Calculations on Sn2GeSi3N8 (Cc) with r2SCAN yield a static dielectric constant of 10.0.

Calculations on Zr2VSe6 (R-3) with r2SCAN+D3(BJ) yield a DOS near EF (about ±0.4 eV) of 0.459 states/eV per atom, a spin polarization near the Fermi level of 73.32 % and a maximum site-projected spin moment of 1.514 μ_B.

With TM, we obtain for a neutral As vacancy in GaAl3As4 (I-42m) (32-atom cell, from the pure elements) (remark: doubtful: it includes the strain energy of another functional's geometry) a formation enthalpy of 3.93 eV.

Calculations on Hf5Zr3N4 (Cm) with PBEsol yield a DOS near EF (about ±0.4 eV) of 0.706 states/eV per atom, an arithmetic mean of the Voigt and Reuss shear moduli of 74.88 GPa, an E_VRH of 196.3 GPa, a maximum zone-centre vibrational frequency of the computational cell of 521.3 cm⁻¹, a formation energy referenced to the P-3m1 phases of Hf2N and Zr2N of -1.421 meV/atom and a Hill-averaged Poisson ratio of 0.311.

Calculations on the (101) face of Y3ScAg2 (P4/mmm) (10.2 Å thick film) with HSE06 (remark: doubtful: it includes the strain energy of another functional's geometry) yield a surface energy of 1.12 J/m^2.

Calculations on Ge-site As (As_Ge) (site 4 of 6) in ordered Sn0.2Ge0.6Si0.2 (Cm) (1 of 18 replaced) with r2SCAN+rVV10 yield a substitution energy E_sub of 0.64 eV.

With r2SCAN, we obtain for HfZr2Cu (P4/mmm) a heat of formation of -0.09 eV per atom.

With CAM-B3LYP, we obtain for Mg-site Sb (Sb_Mg) (next to 3 Se and 1 Te) in Mg2Cd4Se3Te3 (Cm) (1 of 6 replaced) (remark: doubtful) a theoretical maximum gap around the Fermi energy of 3.284 eV.

Calculations on γ′-TiCo3 with PET-OMat-S (machine-learned potential) yield a volume per atom of 11.4 A^3/atom. In the lab, it shows a volume of 11.38 Å³/atom (diffraction).

With r2SCAN+rVV10, we obtain for a neutral W interstitial (W_i) in W4MoS7Se3 (Cm) (30-atom host supercell, chemical potentials taken from the elemental phases) a formation enthalpy of 4.25 eV.

Calculations on the (11-20) face of Ti2Ru3Sb2 (R3m) (6.5 Å thick film) with r2SCAN yield a mean NN distance of 2.579 Å, a vertical distance between the film's topmost and bottommost nuclei of 4.816 Å and a separation of the closest pair of atoms of 2.410 Å.

With HSE06, we obtain for the (010) face of ordered Cd0.5Zn0.5S (Pmc21) (20.6 Å thick film) a mean NN distance of 2.391 Å, a vertical distance between the film's topmost and bottommost nuclei of 18.70 Å and a separation of the closest pair of atoms of 2.347 Å.

Calculations on Pt substituting for Al (site 2 of 2) in D022 TaAl3 (I4/mmm) (1 in 27) with TM yield a DOS near EF (about ±0.4 eV) of 0.276 states/eV per atom.

Calculations on the (100) face of La4Ag3Sn (I4/mmm) (13.5 Å thick film) with vdW-DF3-opt2 yield an E_vac − EF of 3.39 eV.

With r2SCAN, we obtain for Gd2Co7-type Y2Ni7 a lattice parameter a of 4.897 Å, a c of 35.92 Å, a crystallographic density Dx of 7.862 g cm⁻³, a mean NN distance of 2.505 Å and a mean separation ⟨d⟩ between yttrium and its 16 closest neighbors of 3.001 Å. Experimentally, Y2Ni7 (R-3m) has a = 4.938, c = 36.189 Å (3-layer polytype, polycrystal, powder XRD).

With MS-PBEl, we obtain for K3NbSe2Te2 (Fmm2) a theoretical maximum gap around the Fermi energy of 1.520 eV and a theoretical highest occupied to lowest unoccupied eigenvalue gap of 1.520 eV.

Calculations on the (11-20) face of Al4NP3 (R3m) (3.7 Å thick film) with optB88-vdW yield a VBM depth below vacuum of 6.05 eV.

Calculations on the (100) surface of HfZrCoAs (P21/m) (9.9 Å film) with rev-vdW-DF2 yield a DOS near EF (about ±0.2 eV) of 0.766 states/eV per atom.

With AM05, we obtain for F substituting for O (3-fold site) in SrCu2O3 (Cmmm) (1 in 18) a DOS near EF (about ±0.4 eV) of 0.326 states/eV per atom.

With HSE06, we obtain for the (10-10) surface of Nb2CoNi3 (P63/mmc) (4.1 Å film) a net magnetic moment μ of 0.57 Bohr magnetons per atom.

With PET-OMAD-S (machine-learned potential), we obtain for Ta2InSe2S2 (Imm2) a heat of formation of -0.92 eV per atom.

Calculations on Te-site As (As_Te) (site 7 of 8) in ordered Cd0.375Zn0.625Te (P1) (1 of 16 replaced) with r2SCAN yield a lattice parameter a of 4.367 Å, a unit-cell parameter b of 9.958 Å, a c of 11.71 Å, an average distance from the dopant site to its 4 nearest neighbors of 2.495 Å and a volume change per atom of -1.642 %.

Calculations on a (101) film of Zr2Ge (about 10 Å thick, with Fe for the outermost Ge) with LDA yield a DOS near EF (about ±0.2 eV) of 0.951 states/eV per atom.

With PBEsol, we obtain for the (10-11) face of Li2SrAg2P2 (R-3m) (3.7 Å thick film) a surface energy of 1.16 J/m^2.